First-principles data

crystal, symmetry, case, method, remark, result, expt.
SrNbIr2Al, I-4m2, "neutral Ir interstitial, 25-atom cell", HSE, -, average DOS within approximately ±0.4 eV of the Fermi level 0.482 states/eV per atom, -
LaPtInGa2, P4/nmm, "point defect Va_La⁰, 30 atoms/cell", optB88-vdW, -, average DOS within approximately ±0.4 eV of the Fermi level 0.490 states/eV per atom, -
WC-type TaN, -, "point defect Na_Ta, sublattice concentration 1/18", GGA-PBEsol, -, average DOS within approximately ±0.4 eV of the Fermi level 0.233 states/eV per atom, -
FeCo2, P-3m1, -, HSE, "doubtful: the run may have ended in a false, metastable or unconverged electronic or spin state", average DOS within approximately ±0.4 eV of the Fermi level 0.356 states/eV per atom; near-E_F spin polarization -38.89 %, -
CuGePSe, R3m, "point defect Sb_Se, sublattice concentration 1/13", GGA-PBEsol, -, average DOS within approximately ±0.4 eV of the Fermi level 0.240 states/eV per atom, -
TiTa4NbC6, P3m1, "neutral Ta vacancy (site 3 of 4), 48-atom cell", r²SCAN, -, average DOS within approximately ±0.4 eV of the Fermi level 0.289 states/eV per atom, -
USbTe, P4/nmm, -, LDA, -, average DOS within approximately ±0.4 eV of the Fermi level 2.324 states/eV per atom; near-E_F spin polarization 85.62 %; maximum site-projected spin moment 2.262 μ_B, "ordered moment = 1.93 μB (tetragonal P4/nmm, single crystal, for U, magnetization)"
1T-TiSe2, -, "point defect Sn_Se, sublattice concentration 1/18", r²SCAN+rVV10, -, average DOS within approximately ±0.4 eV of the Fermi level 0.493 states/eV per atom, -